TlBi2 (P6/mmm): theory against experiment

Lattice constant c: expt.: 3.37 Å (hexagonal AlB2-type, powder XRD) | calculated: DFT-r2SCAN 3.442 Å; DFT-PBE 3.439 Å; DFT-PBEsol 3.356 Å